Computed values

Task: estimate the hybrid DFT (HSE06) result for B1 In1 Sb2 [P-4m2].
Answer: atomic volume 25.5 Å³/atom

Task: estimate the DFT (PBEsol) result for Au1 Ca1 Li1 [Imm2] (at p = 3 GPa).
Answer: atomic volume 20.0 Å³/atom

Task: estimate the optPBE-vdW result for Kr [Pm-3n] (at p = 6 GPa).
Answer: atomic volume 31.7 Å³/atom

Task: estimate the DFT (r2SCAN) result for Hf1 O6 Sn1 Ti1 [P312] (at p = 4.5 GPa).
Answer: atomic volume 11.2 Å³/atom

Task: estimate the r²SCAN+SOC result for Mg1 Pb2 Sn2 Te5 [R3m].
Answer: atomic volume 32.4 Å³/atom

Task: estimate the HSE12 result for BaCu2Si2N [Fmmm].
Answer: atomic volume 16.7 Å³/atom

Q: What does rSCAN give for B1 C1 Zr2 [Pmma]?
A: The atomic volume is 13.8 Å³/atom.

Q: What does DFT-LDA give for Mg2Hg2Se3Te [P3m1]?
A: The atomic volume is 28.2 Å³/atom.

Q: What does DFT (r2SCAN) give for Cr3 V1 [Fm-3m]?
A: The atomic volume is 11.6 Å³/atom.

Task: estimate the HISS+SOC result for Pt6InSi [P4/mmm].
Answer: atomic volume 15.0 Å³/atom

Task: estimate the SCAN result for Al1 As1 Ga1 Sb1 [Pmm2].
Answer: atomic volume 25.7 Å³/atom

Q: What does DFT (PBEsol) give for CdCN2 [R-3m] (+1% biaxial strain in the (0001) plane)?
A: The atomic volume is 13.2 Å³/atom.
In the lab, unstrained CdCN2 (R-3m) shows a volume of 13.10 Å³/atom (diffraction).

Task: estimate the r²SCAN+SOC result for Cu2 Hg1 Pb1 S4 [I-42m] (at p = 3 GPa).
Answer: atomic volume 21.2 Å³/atom

Task: estimate the DFT (PBEsol) result for CsZn4BiAs2 [P4/mmm] (at 0.5 GPa).
Answer: atomic volume 24.0 Å³/atom

Q: What does DFT-LDA give for Ir1 Mo1 Ti1 W1 [F-43m]?
A: The atomic volume is 14.7 Å³/atom.

Q: What does SevenNet-0 (machine-learned potential) give for Mg2 O4 Ti1 [C2/m]?
A: The atomic volume is 11.9 Å³/atom.

Q: What does MACE-MPA-0+D3(BJ) (machine-learned potential) give for Lu1 O1 P1 Zn1 [R-3m]?
A: The atomic volume is 15.5 Å³/atom.

Q: What does HSE06+D3(BJ) give for Se6 Sn1 Ta1 Ti1 [P3m1] ((10-10)-plane biaxial strain: +1%)?
A: The atomic volume is 22.1 Å³/atom.

Task: estimate the rVV10 result for As1 I4 Sb3 Te4 [Cm].
Answer: atomic volume 37.0 Å³/atom

Q: What does PET-OMAD-S (machine-learned potential) give for Au1 Pd2 [Immm]?
A: The atomic volume is 15.3 Å³/atom.

Task: estimate the DFT (r2SCAN) result for Cu1 Ge2 La1 Rh1 [I-4m2].
Answer: atomic volume 18.5 Å³/atom

Task: estimate the SevenNet-0 (machine-learned potential) result for Ga3AlAsSb3 [Pmm2] (+1.2% biaxial strain in the (100) plane).
Answer: atomic volume 28.7 Å³/atom

Q: What does hybrid DFT (HSE06) give for SiPtO4 [I41md]?
A: The atomic volume is 9.3 Å³/atom.

Q: What does r²SCAN+D3(BJ) give for gamma′-GaSe [R-3m] (-3% biaxial strain in the (0001) plane)?
A: The atomic volume is 23.5 Å³/atom.
As measured, unstrained GaSe (P63/mmc) has a volume of 24.13 Å³/atom (diffraction).